Calculated properties

We ran PET-OMat-S (machine-learned potential) on orthorhombic AgAu<sub>2</sub>Sn [Pmm2] (uniaxial strain ε = +3.6% along [010]) and found that its strain energy per atom is 2.789 meV per atom and its applied uniaxial stress (σ > 0 for tension) is 0.806 GPa.

We ran LDA on monoclinic Pt<sub>7</sub>NiGe<sub>2</sub>Si<sub>6</sub> [Pm] (uniaxial strain ε = -1.6% along [100]) and found that its calculated VBM–CBM gap is 0.00 eV.

We ran SevenNet-l3i5 (machine-learned potential) on orthorhombic GeHfO<sub>4</sub> [Cmmm] and found that its lowest q = 0 optical phonon frequency ν<sub>opt</sub> (minus sign if imaginary) is 136.3 cm⁻¹.

When cubic Ba<sub>2</sub>LaPO<sub>6</sub> [Fm-3m] is calculated with r2SCAN, the calculated minimum direct energy gap is 4.749 eV.

We ran rev-vdW-DF2 on HgGe2SnTe5 [P3m1] and found that its density ρ is 7.092 g cm⁻³, its mean nearest-neighbor separation is 2.957 Å, its length of lattice vector a is 4.292 Å, its length of lattice vector c is 16.18 Å and its average distance from the Hg site to its 6 nearest neighbors is 3.026 Å.

We ran PET-MAD-S 1.6 (machine-learned potential) on monoclinic Ti<sub>6</sub>CN<sub>5</sub> [P2/m] and found that its formation enthalpy is -1.86 eV per atom.

When monoclinic GeZr<sub>2</sub>O<sub>6</sub> [C2] is calculated with mBJ, the electron effective mass m* is 1.44 m₀.

When InB3N2As2 [R3m] is calculated with GFN1-xTB (tight binding), the calculated VBM–CBM gap is 0.00 eV.

When tetragonal CsAgO [I4/mmm] (input structure in space group I4/m) is calculated with PBEsol, the lowest q = 0 optical phonon frequency ν<sub>opt</sub> (minus sign if imaginary) is 34.25 cm⁻¹, the ε<sub>∞</sub> (isotropic average) is 4.014 and the long-wavelength refractive index n<sub>∞</sub> averaged over polarisation directions is 2.003.

When ZrTi7N8 [P2/m] is calculated with PET-OMAD-S (machine-learned potential), the volume is 9.6 Å^3/atom.

When trigonal Au<sub>3</sub>Sn<sub>2</sub>Cu<sub>2</sub>Al<sub>2</sub> [P3m1] is calculated with PBE (remark: doubtful: it includes the strain energy of another functional's geometry), the formation enthalpy is -0.12 eV per atom.

When LaPb2TaO6 [R3] (R3 order with 64% unlike pairs) is calculated with PBE, the volume is 16.2 Å^3/atom.

When cubic Sr<sub>2</sub>MnBiO<sub>6</sub> [Fm-3m] is calculated with r2SCAN, the density of states N(E) averaged over approximately E<sub>F</sub> ± 0.2 eV is 0.121 states/eV per atom, the spin polarisation in the vicinity of the Fermi level is -11.16 % and the largest atomic spin magnetic moment is 3.003 μ_B.

We ran LDA on orthorhombic Sn<sub>2</sub>NF<sub>4</sub>Cl [Pmmm] and found that its density of states N(E) averaged over approximately E<sub>F</sub> ± 0.2 eV is 0.649 states/eV per atom, its G<sub>VRH</sub> is 30.61 GPa and its isotropic Young's modulus in the Voigt–Reuss–Hill (VRH) scheme is 80.50 GPa.

When a freestanding sheet of GaSe (gallium selenide) is calculated with r2SCAN, the CBM depth below vacuum is 3.58 eV.

When trigonal FeIrNi<sub>2</sub> [P-3m1] is calculated with PBE, the c-axis Drude plasma frequency is 3.453 eV, the ρ × λ (directional average) is 7.615 10⁻¹⁶ Ω m², the ρ<sub>0λ</sub> within the basal plane is 6.071 10⁻¹⁶ Ω m² and the (ρλ)_c is 15.50 10⁻¹⁶ Ω m².

We ran PBEsol on rhombohedral Zn<sub>5</sub>S<sub>3</sub>Se<sub>2</sub> [R3m] (P = 2 GPa) and found that its length of lattice vector a is 3.828 Å, its length of lattice vector c is 47.06 Å, its density ρ is 4.846 g cm⁻³, its mean nearest-neighbor separation is 2.320 Å, its shortest bond length from S to its first coordination sphere is 2.292 Å and its maximum distance from S to its first-shell neighbors is 2.325 Å.

When orthorhombic SiO<sub>2</sub> (silica) [Pna2<sub>1</sub>] is calculated with PBE+D3(BJ), the volume is 14.4 Å^3/atom. Measurements on SiO2 (P3121) find a volume of 12.56 Å³/atom (diffraction).

When orthorhombic GaSc<sub>2</sub>BN<sub>4</sub> [Pmm2] is calculated with rev-vdW-DF2, the formation enthalpy is -0.49 eV per atom.

We ran GFN1-xTB (tight binding) on trigonal Pb<sub>6</sub>SeTe<sub>5</sub> [P-3m1] (uniaxial strain ε = +1% along [11-20]) and found that its volume is 29.5 Å^3/atom.

When cubic Mg<sub>3</sub>Cu<sub>3</sub>Bi<sub>4</sub> [P-43m] is calculated with PET-OMAD-S (machine-learned potential), the bulk modulus K is 46 GPa.

When orthorhombic VZr<sub>2</sub>CN<sub>2</sub> [Immm] is calculated with revPBE, the magnetic moment is 0.17 μB/atom.

We ran MACE-MPA-0 (machine-learned potential) on rhombohedral Sc<sub>2</sub>YAlO<sub>6</sub> [R3] and found that its elastic constant C<sub>44</sub> is 81.91 GPa, its ν<sub>H</sub> is 0.278, its polycrystalline longitudinal elastic wave velocity v<sub>l</sub> is 7.840 km s⁻¹, its speed of sound (shear waves, polycrystal) is 4.345 km s⁻¹ and its elastic Debye temperature θ<sub>D</sub> is 637.3 K.

We ran PBEsol0 on rhombohedral PbTiO<sub>3</sub> (lead titanate) [R3m] (uniaxial strain ε = -1% along [0001]) and found that its calculated minimum direct energy gap is 4.032 eV.

When monoclinic CdHgZn<sub>2</sub>S<sub>4</sub> [Cm] is calculated with r2SCAN, the volume is 22.5 Å^3/atom.

When TiVO4 [I-4m2] is calculated with PET-OMat-S (machine-learned potential), the lowest q = 0 optical phonon frequency ν<sub>opt</sub> (minus sign if imaginary) is 91.94 cm⁻¹.

We ran PBE on monoclinic GeSi<sub>3</sub> [C2/m] (+1.5% [100] uniaxial strain, lateral dimensions fixed) and found that its calculated minimum direct energy gap is 0.800 eV.

We ran rSCAN on cubic zinc telluride and found that its volume is 28.6 Å^3/atom. When it is measured, the volume is 28.08 Å³/atom (diffraction).

We ran PBE on Ta2Nb2CN3 [P3m1] and found that its length of lattice vector a is 3.004 Å, its length of lattice vector c is 11.09 Å, its density ρ is 11.53 g cm⁻³ and its mean nearest-neighbor separation is 2.201 Å.

We ran PBEsol on Ti8C5 [R-3m] (+1% biaxial strain in the (0001) plane) and found that its length of lattice vector a is 6.136 Å, its length of lattice vector c is 14.65 Å, its density ρ is 4.622 g cm⁻³, its mean nearest-neighbor separation is 2.105 Å, its shortest bond length from Ti to its first coordination sphere is 2.094 Å and its maximum distance from Ti to its first-shell neighbors is 2.160 Å. In the lab, unstrained Ti8C5 (trigonal ordered, R-3m) shows a = 6.115, c = 14.9 Å.

We ran PBE on tetragonal Zn<sub>2</sub>SSe [P-4m2] (under biaxial strain of +1% in the (001) plane) and found that its length of lattice vector a is 3.994 Å, its length of lattice vector c is 5.524 Å, its density ρ is 4.557 g cm⁻³, its mean nearest-neighbor separation is 2.408 Å, its shortest bond length from Se to its first coordination sphere is 2.471 Å and its maximum distance from Se to its first-shell neighbors is 2.471 Å.

When tetragonal NbAs (niobium arsenide) [I4<sub>1</sub>md] (under biaxial strain of -2% in the (001) plane) is calculated with PET-OMAD-S (machine-learned potential) (remark: without LO-TO splitting), the top zone-centre optical mode is 284 cm⁻¹. In experiments on unstrained NbAs (non-centrosymmetric body-centred tetragonal (NbAs type), I41md), the highest zone-centre phonon is 268.2 cm⁻¹ (single crystal, 300 K, polarized micro-Raman).